DFT results

| Crystal | Symmetry | Case | Functional | Remark | Result | measured |
|---|---|---|---|---|---|---|
| B2 TiOs | Pm-3m | - | r2SCAN-L | - | ΔEf -0.77 eV per atom | - |
| AlI3 | P21/c | - | HSE06+D3 | - | ΔEf -0.71 eV per atom | formation enthalpy = -315 kJ/mol (298 K) |
| chalcopyrite CdGeAs2 | I-42d | - | HSEsol | - | compression modulus 67 GPa | bulk modulus = 69.7 GPa |
| kosmochlor (NaCrSi₂O₆) | - | - | SCAN | - | mean atomic volume 10.4 Å³ per atom | volume = 10.50 Å³/atom (297 K, diffraction) |
| NaI (sodium iodide) | No. 225 | - | HSE06, corrected for spin-orbit coupling | - | ΔEf -1.40 eV per atom | formation enthalpy = -288 kJ/mol (298 K) |
| hexagonal tungsten monocarbide | No. 187 | - | PBE0 | - | C33 1078 GPa; C44 348 GPa; C66 270 GPa | C33 = 972 GPa (single crystal), C44 = 328 GPa (single crystal, ultrasonic pulse-echo) |
| ε-cobalt monosilicide | - | - | r2SCANh | - | compression modulus 260 GPa | bulk modulus = 207 GPa |
| matlockite-type SrClF | P4/nmm | - | HSEsol | - | ΔEf -3.47 eV per atom | - |
| forsterite (Mg2SiO4) | Pnma | - | BEEF-vdW | - | ΔEf -2.86 eV per atom | formation enthalpy = -2176.9 kJ/mol (forsterite, 298 K) |
| Ti₂GaN | No. 194 | - | r2SCAN+D4 | - | C33 310 GPa; C44 134 GPa; C66 125 GPa | - |
| demicheleite-(Cl) (BiSCl) | Pnma | - | r2SCAN+rVV10 | - | ΔEf -0.83 eV per atom | formation enthalpy = -208 kJ/mol, or -0.717 eV per atom (give or take 0.023, at 298 K, from decomposition pressures) |
| URu₂Si₂ | No. 139 | - | DFT (LDA) | the same as without the splitting, since it is a metal in LDA | frequency of the highest optical mode at Γ with LO–TO splitting 475 cm-1 | - |
| CsCl-type caesium auride | - | at the r2SCAN geometry | r2SCAN0 | - | calculated direct band gap 2.66 eV | - |
| IrAs3 | Im-3 | - | optB88-vdW | - | orientation-averaged shear modulus G 83.3 GPa; Young's modulus (isotropic average) 205 GPa; isotropic Poisson ratio ν 0.231; C11 249 GPa; C12 66.1 GPa; C13 66.1 GPa | - |
| NaGe₃P₃ | No. 26 | - | DFT-PBE | - | cell length b 8.503 Å; unit-cell edge length c 10.536 Å | a = 3.628, b = 8.407, c = 10.332 Å (93 K, diffraction, on the paper's own axes) |
| stibnite Sb2S3 | Pnma | - | BEEF-vdW, with its ensemble's spread | - | ΔEf -0.28 eV per atom | formation enthalpy = -158 kJ/mol (orthorhombic) |